{"compound": "Zn2CoTeO6", "space_group": "C2/c, No. 15", "method": "r2SCAN+U", "free path beyond which half of the heat is carried at 300 K by the Boltzmann equation in r2SCAN+U [nm]": 115.5, "share of the heat-carrying phonons' scattering that is by four-phonon collisions at 300 K by the Boltzmann equation in r2SCAN+U [%]": 5.2}
{"compound": "half-Heusler LuNiSb", "method": "r²SCAN", "lattice thermal conductivity along a at 300 K by the Boltzmann equation in r2SCAN [W/(m K)]": 11.22, "lattice thermal conductivity along b at 300 K by the Boltzmann equation in r2SCAN [W/(m K)]": 11.22, "lattice thermal conductivity along c at 300 K by the Boltzmann equation in r2SCAN [W/(m K)]": 11.22, "free path beyond which half of the heat is carried at 300 K by the Boltzmann equation in r2SCAN [nm]": 51.9, "mean lattice thermal conductivity with one isotope of each element at 300 K by the Boltzmann equation in r2SCAN [W/(m K)]": 11.45, "share of the heat-carrying phonons' scattering that is by four-phonon collisions at 300 K by the Boltzmann equation in r2SCAN [%]": 5.7, "lab value": "thermal conductivity = 5.9 W/(m K) (polycrystal, 300 K, less the electrons' part, laser flash)"}